Simulation summary

We ran r2SCAN+rVV10 on Ag<sub>3</sub>BiTe<sub>4</sub> in C2/m, No. 12 and found that its volume is 27.3 Å³ per atom.
We ran r2SCAN+rVV10 on BiSbS3 in Pnma and found that its volume is 24.8 Å³ per atom.
We ran r2SCAN+rVV10 on Ag<sub>4</sub>Mg<sub>2</sub>Sr in I4/mmm, No. 139 and found that its volume is 20.9 Å³ per atom.
We ran HSEsol on InNbO4 in P2/c and found that its volume is 11.8 Å³ per atom. Experiment gives it a volume of 11.96 Å³/atom (diffraction).
We ran r²SCAN on Bi<sub>12</sub>CaRh<sub>4</sub> in Im-3, No. 204 and found that its volume is 27.4 Å³ per atom.
When Ga<sub>2</sub>Ni<sub>4</sub>Pr<sub>3</sub> in C2/m, No. 12 is calculated with r²SCAN, the volume is 19.2 Å³ per atom.
We ran r²SCAN on Ge<sub>4</sub>Ni<sub>4</sub>Sr<sub>3</sub> in Immm, No. 71 and found that its volume is 19.8 Å³ per atom.
When GaMn<sub>6</sub>N<sub>2</sub>Zn in P4/mmm, No. 123 is calculated with r²SCAN, the volume is 12.5 Å³ per atom.
When CoCdIn2 in P42/mnm is calculated with r2SCAN+rVV10, the volume is 19.8 Å³ per atom.
We ran r2SCAN+rVV10 on Cu<sub>2</sub>HgSSe<sub>3</sub>Si in Pmn2<sub>1</sub>, No. 31 and found that its volume is 21.3 Å³ per atom.
When CaIn<sub>2</sub>Ir in Cmcm, No. 63 is calculated with r²SCAN, the volume is 22.4 Å³ per atom.
We ran r²SCAN on Y₃MnAu₅ in R-3 and found that its volume is 21.1 Å³ per atom. As measured, Y3MnAu5 (R-3) has a volume of 20.97 Å³/atom (293 K, diffraction).